{"formula": "ordered Zr0.75Ti0.25GeO3", "sg": "Pm", "xc": "HSE06", "remark": "without LO-TO splitting", "highest optical phonon frequency at Γ [1/cm]": 785}
{"formula": "TiSi2-type titanium digermanide", "xc": "r2SCAN", "average volume per atom [Å³ per atom]": 16, "experiment": "volume = 15.97 Å³/atom (diffraction)"}
{"formula": "Al2SbP", "sg": "P-4m2", "case": "(100) surface", "xc": "r2SCAN", "E_surf [J/m2]": 0.7}
{"formula": "In2TeS4(100) slab", "sg": "I4/m", "xc": "r2SCAN+rVV10", "E_surf [J/m2]": 0.4}